Simulation summary

Crystal; Symmetry; System; Method; Remark; Result; measured
Li4CaMg2Si2N6; P-1; -; an estimate of Ce³⁺'s light (PBEsol ΔSCF and a learned potential's force constants, scaled to measurement); -; estimated photon energy of 5d → 4f emission from trivalent cerium 1.72 eV; -
Li3Mg22ZrGe13; R3; (0001) surface; r²SCAN; on the Mg12Zr side of (0001), N next to Zr, H to Ge and Zr; "dissociation barrier of adsorbed NH3 (r2SCAN) 0.90 eV; DFT-r2SCAN transition-state energy for bond cleavage in NH3 -0.64 eV; E_ads(dissociated NH3, adjacent fragments, r2SCAN) -1.28 eV"; -
AgBeAlTe3; Cm; hydrogen interstitial; the study of a defect (r2SCAN+rVV10, against HSE06's band edges); -; energy of formation of the defect with the Fermi energy at the gap centre, in the growth limit that favours it 0.94 eV; -
NaBiSe2; Fd-3m; -; r2SCAN+rVV10; -; total (electronic + ionic) dielectric constant ε0 for screening of a point charge 45.0; -
Er2RhSi3; P63/mmc; (10-11) surface; r2SCAN+rVV10; -; E_surf 1.61 J m-2; -
FrLiAl4Sb2Te4; I-4m2; -; HSE06; -; calculated bandgap 1.73 eV; -
YSbO2S; Pnma; -; HSE06+D3; -; calculated bandgap 2.56 eV; -
hexagonal-diamond germanium; -; (10-10) face; r²SCAN; -; WF 4.58 eV; Ge (Fd-3m): work function 4.76 eV
Na2BiNbO6; R3; -; r²SCAN; -; "rigidity modulus 36 GPa; Young's modulus 93 GPa"; -
Ce7In3O2; I4/mmm; -; r²SCAN; -; formation energy -1.31 eV/atom; -
ScAsTe; P4/nmm; -; r²SCAN; -; formation energy -1.08 eV/atom; -
K15BaO(CN2)7(OH); Cm; -; r2SCAN+rVV10; -; mean atomic volume 17.5 A^3/atom; -